Simulation summary

At the r2SCAN level, O5Ti4 (space group #87) shows a lattice constant a of 6.596 Å and a lattice constant c of 4.143 Å. Experiment gives O5Ti4 (I4/m) a = 6.594 Å (ordered tetragonal superstructure, long annealed at 700 and 400 C).

According to r2SCAN, a bismuth substitutional on mercury (Bi_Hg) in HgMgO2 (space group #166) (1 of 13 replaced) has a lattice constant a of 3.210 Å, a lattice constant c of 18.07 Å, a mean distance from the doped site to its 2 nearest neighbours of 2.096 Å and a change in volume per atom of 1.017 %.

At the r2SCAN level, a cobalt substitutional on aluminum (Co_Al) (11-fold site) in Al3Ir (space group #194) (1.85% Co doping) shows a lattice constant a of 4.257 Å, a lattice constant c of 7.765 Å, a mean distance from the doped site to its 11 nearest neighbours of 2.640 Å and a change in volume per atom of -0.355 %.

At the r²SCAN+rVV10 level, a molybdenum substitutional on rhenium (Mo_Re) in F3O2Re (space group #14) (1 of 8 replaced) shows a lattice constant a of 5.367 Å, a lattice constant b of 4.852 Å, a lattice constant c of 12.31 Å, a mean distance from the doped site to its 4 nearest neighbours of 1.796 Å and a change in volume per atom of 0.587 %.

At the r2SCAN level, Ni10Ag2ZnSb3 (space group P4mm) (middle pair) shows a lattice constant a of 3.827 Å, a lattice constant c of 14.32 Å and a shortest distance between the two Ag atoms of 3.718 Å.

According to r2SCAN, AgCl (space group #160) has a lattice constant a of 4.274 Å and a lattice constant c of 30.53 Å.

According to r2SCAN, a magnesium substitutional on gallium (Mg_Ga) (site 3 of 3) in AlGa3P2Sb2 (space group #6) (1 of 12 replaced) has a lattice constant a of 6.754 Å, a lattice constant b of 4.047 Å, a lattice constant c of 7.161 Å, a mean distance from the doped site to its 4 nearest neighbours of 2.605 Å and a change in volume per atom of 0.737 %.

At the r2SCAN level, a tantalum substitutional on zirconium (Ta_Zr) in AsPd5Zr (space group #123) (1 of 4 replaced) shows a lattice constant a of 4.015 Å, a lattice constant c of 7.060 Å, a mean distance from the doped site to its 12 nearest neighbours of 2.790 Å and a change in volume per atom of -0.552 %.

According to r2SCAN, MoNi2Ru2 (space group #42) has a lattice constant a of 3.717 Å, a lattice constant b of 3.718 Å, a lattice constant c of 18.44 Å, a density of 10.83 g/cm³, a mean distance to the nearest neighbour of 2.580 Å and a mean distance from Mo to its 12 nearest neighbours of 2.669 Å.

According to PBEsol, CGa2Ti6 (space group #225) has a lattice constant a of 8.101 Å, a density of 5.481 g/cm³, a mean distance to the nearest neighbour of 2.245 Å and a mean distance from Ga to its 12 nearest neighbours of 2.864 Å.

According to r2SCAN, a titanium substitutional on hafnium (Ti_Hf) in HfN2Zr (space group #187) (1 of 9 replaced) has a lattice constant a of 3.149 Å, a lattice constant c of 5.446 Å, a mean distance from the doped site to its 6 nearest neighbours of 2.240 Å and a change in volume per atom of -0.806 %.

At the r2SCAN level, Si substituting for As (next to 4 Al) in GaAl2As3 (space group P63mc) (1 in 24) shows a lattice constant a of 3.998 Å, a lattice constant c of 19.83 Å, a mean distance from the doped site to its 4 nearest neighbours of 2.440 Å and a change in volume per atom of 0.100 %.

According to PBEsol, D019 MoCo3 (space group P63/mmc) has a lattice constant a of 5.039 Å and a lattice constant c of 4.031 Å. In experiments on MoCo3 (P63/mmc), a = 5.125, c = 4.113 Å (quoted from experiment).

According to r2SCAN, BiLa2O2 (space group #139) has a lattice constant a of 4.078 Å and a lattice constant c of 14.25 Å. As measured, it has a = 4.084 Å (powder).

According to r2SCAN, La6O12Ta (space group #148) has a lattice constant a of 10.34 Å and a lattice constant c of 9.917 Å.

According to r2SCAN, YRhAu2 (space group P4/mmm) has a lattice constant a of 4.080 Å and a lattice constant c of 4.348 Å.